First-principles data

With PBEsol, we obtain for B3AlIn2N6 [P31m] an average high-frequency dielectric constant of 6.428 and a zero-frequency electronic refractive index (directional average) of 2.535.

Calculations on ordered AlAs0.5P0.5 [P-4m2] (-3% uniaxial strain along [001]) with LDA (remark: doubtful) yield an average high-frequency dielectric constant of 8.943.

With PBE, we obtain for ordered Sc0.5Al0.5N [P4/mmm] (+2% biaxial strain in the (110) plane, other dimensions held) (remark: doubtful) an average high-frequency dielectric constant of 9.246.

Calculations on ordered Ge0.5Si0.5O2 [P-421m] (on the lattice of SnSiO4) with PBE (remark: doubtful) yield an average high-frequency dielectric constant of 4.895 and a zero-frequency electronic refractive index (directional average) of 2.212.

With r2SCAN, we obtain for zinc-blende aluminum antimonide an average high-frequency dielectric constant of 10.14. Experimentally, it has an electronic permittivity of 10.24.

With PBEsol, we obtain for trigonal cesium bismuth bromide an average high-frequency dielectric constant of 4.198, a zero-frequency electronic refractive index (directional average) of 2.049 and a birefringence (ne − no) of -0.002.

Calculations on 2H-aluminum nitride (+1.6% uniaxial strain along [11-20]) with PBE yield an average high-frequency dielectric constant of 4.538. Measurements on unstrained AlN (P63mc) find an electronic permittivity of 4.6.

Calculations on SnPt2S6 [P-31m] (+2% biaxial strain in the (0001) plane) with PBE+D3(BJ) (remark: doubtful) yield an average high-frequency dielectric constant of 12.03 and a zero-frequency electronic refractive index (directional average) of 3.469.

Calculations on sphalerite zinc telluride (+3% biaxial strain in the (001) plane, other dimensions held) with PBEsol (remark: doubtful) yield an average high-frequency dielectric constant of 9.416. Experiment gives unstrained ZnTe (F-43m) an electronic permittivity of 7.4.

With PBE, we obtain for CdI2-type silicon disulfide an average high-frequency dielectric constant of 7.100 and a zero-frequency electronic refractive index (directional average) of 2.665.

With PBEsol, we obtain for Y2ScInN4 [P2/m] (remark: doubtful) an average high-frequency dielectric constant of 10.28 and a zero-frequency electronic refractive index (directional average) of 3.206.

Calculations on orthorhombic BTO with PBEsol yield an average high-frequency dielectric constant of 5.568 and a zero-frequency electronic refractive index (directional average) of 2.360. In the lab, it shows a refractive index of 2.395 (orthorhombic, at 589 nm, least principal value). In the lab, BaTiO3 (tetragonal perovskite, P4mm) shows an electronic permittivity of 5.3 (single crystal, ellipsometry).

With PBEsol, we obtain for ordered Mg0.5Hg0.5S [P-4m2] (-3.6% biaxial strain in the (001) plane) (remark: doubtful) an average high-frequency dielectric constant of 6.427 and a zero-frequency electronic refractive index (directional average) of 2.535.

Calculations on rock-salt magnesium telluride with PBEsol yield an average high-frequency dielectric constant of 9.119.

With PBEsol, we obtain for monoclinic hafnia [P21/c] an average high-frequency dielectric constant of 4.892 and a zero-frequency electronic refractive index (directional average) of 2.212. Measurements on HfO2 (monoclinic, P21/c) find a refractive index of 2.01 (film, at 550 nm, spectroscopic ellipsometry). Measurements on HfO2 (phase not stated) find an electronic permittivity of 4 (from refractive index squared).

Calculations on cinnabar mercuric telluride (-0.5% biaxial strain in the (0001) plane) with r2SCAN (remark: doubtful) yield an average high-frequency dielectric constant of 12.41 and a zero-frequency electronic refractive index (directional average) of 3.523. In the lab, unstrained HgTe (F-43m) shows a refractive index of 3.7. In the lab, unstrained HgTe (zincblende, F-43m) shows an electronic permittivity of 15 (300 K).